BaRhGa3 in I4mm was studied in MACE-MPA-0 (machine-learned potential), where its minimum optical phonon frequency ω_min at the Γ point (imaginary modes negative) equals 75.36 cm^-1. hexagonal Cu3Ag in P-6m2, #187 was studied in HISS, where its mean atomic volume equals 14 A^3/atom. hexagonal Pd2Ge in P-62m, #189 (-3% biaxial strain in (0001), no Poisson relaxation) was studied in PET-OMat-S (machine-learned potential), where its elastic strain energy equals 30.64 meV/atom and its mean biaxial stress (tension positive) equals -11.79 GPa. Within HISS, tetragonal Ca4ZnO5 in I4, #79 (+5.4% shear, axes [001] and [110]) is found to have a calculated lowest direct band-gap energy E_dir of 5.872 eV, an elastic strain energy of 9.361 meV/atom and a shear stress of 4.296 GPa. trigonal Mo3S2Te4 in P3m1, #156 was studied in r2SCAN+rVV10, where its formation energy equals -0.3 eV atom⁻¹. tetragonal MgGa2SnN4 in I-42m, #121 was studied in PBEsol, where its mean atomic volume equals 13 A^3/atom. monoclinic I4BrCl in C2, #5 was studied in HSE06+D3(BJ), where its calculated energy gap equals 1.8 eV. SrAuSi in P-6m2 was studied in LDA, where its mean atomic volume equals 23 A^3/atom. Within PET-OMAD-S (machine-learned potential), tetragonal Al2SiSe in I-42d, #122 is found to have a single-crystal elastic constant C44 of 38.37 GPa, a Poisson's ratio (Voigt–Reuss–Hill average) of 0.285, a polycrystalline longitudinal sound velocity of 5.987 km/s, a speed of sound (shear waves, polycrystal) of 3.283 km/s and a θD from elastic constants of 381.7 K. Within SCAN, orthorhombic Pt2InZn in Pmmm, #47 is found to have an electronic density of states near the Fermi level (within about 0.2 eV) of 0.203 states/eV per atom. Within GFN1-xTB (tight binding), tetragonal Nb7Mo in I4/mmm, #139 is found to have a single-crystal elastic constant C44 of 47.65 GPa and a Poisson's ratio (Voigt–Reuss–Hill average) of 0.334. Measurements on Ga2AlN3 (alloy, P63mc) find a band gap of 4.09 eV (film, photoluminescence peak). tetragonal Ga2AlN3 in I-4m2, #119 (-0.8% uniaxial strain parallel to [110]) was studied in r2SCAN, where its calculated lowest direct band-gap energy E_dir equals 2.888 eV. GaN in R3m (+0.8% biaxial strain in the (0001) plane) was studied in r2SCAN, where its out-of-plane strain ε⊥ for the (0001) orientation equals -0.353 %. monoclinic NaLiSnO3 in C2, #5 was studied in HISS (remark: doubtful: it includes the strain energy of another functional's geometry), where its Na2SnO3–Li2SnO3 mixing energy (C2/c endmembers as reference) equals 44.80 meV/atom. Within HSE12s, orthorhombic LaAgSi2 in Cmcm, #63 is found to have a mean atomic volume of 20 A^3/atom. triclinic Al2TeSBr2 in P-1, #2 was studied in rVV10, where its formation energy equals -1.1 eV atom⁻¹.